Computed values

AgWF8 in P2_1/m / r²SCAN+U / site magnetic moment (max.): 0.47 μ_B / Js: 0.00 T / energy gain of the FM state over the most stable alternative spin configuration: -82 meV per magnetic atom
Sr2CrRuO6 in R-3 / r²SCAN+rVV10 / theoretical density: 6.07 g/cc / energy relative to competing phases: -61 meV atom⁻¹ / cohesive energy Ec: 5.64 eV per atom
GeNBr in Pca21 / DFT (r2SCAN) / theoretical density: 4.24 g/cc / energy relative to competing phases: -3 meV atom⁻¹ / cohesive energy Ec: 3.72 eV per atom
Cs2BeP2 in Cmc2_1 / DFT (r2SCAN) / theoretical smallest direct gap: 1.59 eV
Cs2SiSe4 in C2/m / DFT (PBE) / average volume per atom: 38.4 Å³ per atom [measured: volume 35.12 Å³/atom (298 K, diffraction)]
K2AlTaS5 in P-1 / hybrid DFT (HSE06) / theoretical band-gap energy: 1.56 eV
Pb2HfO4 in Aea2 / r²SCAN+rVV10 / ΔHf: -2.29 eV per atom
BaSiTeO6 in P312 / HSEsol / magnetization M: 0.00 μB/atom
K2Mn3Mo4O16 in P-3 / a learned potential, on a structure that the potential relaxed and DFT didn't / volume after relaxation with a machine-learning interatomic potential instead of DFT: 16.82 Å³ per atom / E_f (MLIP energy and geometry, not DFT-relaxed): -2.079 eV per atom / ML-potential decomposition energy (negative if stable, structure relaxed by the potential and not by DFT): 74 meV atom⁻¹
YRhIn2 in Cmcm / DFT (r2SCAN) / ΔHf: -0.73 eV per atom
Mn3Bi2 in Ibam, transition: Curie / PBE linear response / θCW (linear response): -645 K
Li3Ni2Cr3O8 in F222 / r²SCAN+U / average volume per atom: 8.8 Å³ per atom
TaNiSi in Pnma, spin-paired calculation / DFT (r2SCAN) / average volume per atom: 13.2 Å³ per atom
Ba2OSe in R-3m / r²SCAN+rVV10 / theoretical density: 5.57 g/cc / energy relative to competing phases: 127 meV atom⁻¹ / cohesive energy Ec: 4.99 eV per atom
Ti5P3 in P6_3/mcm / DFT (PBE) / magnetization M: 0.00 μB/atom
LiAlO2 in P6_3mc / DFT (PBE) / theoretical density: 3.29 g/cc / energy relative to competing phases: 39 meV atom⁻¹ / cohesive energy Ec: 5.50 eV per atom [measured: LiAlO2 (γ, P41212): density 2.61 g/cm³ (theoretical (X-ray) density, from crystallographic data)]
VWO5 in P4/nmm / DFT (PBE) / theoretical density: 4.86 g/cc / energy relative to competing phases: 14 meV atom⁻¹ / cohesive energy Ec: 6.44 eV per atom
Ca3LaSbTe3 in P4_2/mcm / DFT (r2SCAN) / ΔHf: -1.81 eV per atom
YCu2C2 in I4/mmm / DFT (r2SCAN) / modulus of rigidity (G): 21.4 GPa / E: 60 GPa
LiCuIn2Se4 in I-4 / r²SCAN+rVV10 / theoretical density: 5.13 g/cc / energy relative to competing phases: 5 meV atom⁻¹ / cohesive energy Ec: 3.51 eV per atom
KCuMn3S4 in Cmme / DFT (PBE) / ΔHf: -0.73 eV per atom
Pd3SeS3Cl2 in Cm, gap: HSE06, wavelength: 2000, thickness: 500 / r²SCAN+rVV10 with independent particles and HSE06's gap / ion-clamped dielectric constant within the independent-particle approximation (IPA): 9.83
NaVBr3 in Cmcm / r²SCAN+rVV10 / magnetization M: 0.00 μB/atom
LiCo2S4 in Fd-3m / DFT (r2SCAN) / theoretical density: 3.84 g/cc / energy relative to competing phases: 71 meV atom⁻¹ / cohesive energy Ec: 3.90 eV per atom / density of states at the Fermi level: 0.79 per eV per atom
LaRh2Sb2 in P4/nmm / DFT (r2SCAN) / average volume per atom: 21.8 Å³ per atom
FeBe4Al in F-43m / DFT (PBE) / modulus of rigidity (G): 133 GPa / E: 309 GPa
NaReO4 in Cmcm / DFT (r2SCAN) / theoretical band-gap energy: 4.84 eV
InTaF6 in R-3 / r²SCAN+U / theoretical density: 5.23 g/cc
Co2IrH5 in P1 / DFT (r2SCAN) / theoretical density: 8.36 g/cc / cohesive energy Ec: 3.33 eV per atom / density of states at the Fermi level: 0.132 per eV per atom
B3Se2S3I4 in P2/m / r²SCAN+rVV10 / ΔHf: -0.21 eV per atom
Lu2Cu2Se3S in P21 / r²SCAN+D4 / ΔHf: -1.37 eV per atom
RhSi in P2_1/c / the RPA on formation and cohesion (on PBEsol's orbitals) / formation energy in the random phase approximation: -0.77 eV per atom / RPA atomization energy per atom: 5.65 eV per atom [measured: RhSi (P213): formation enthalpy -122.17 kJ/mol]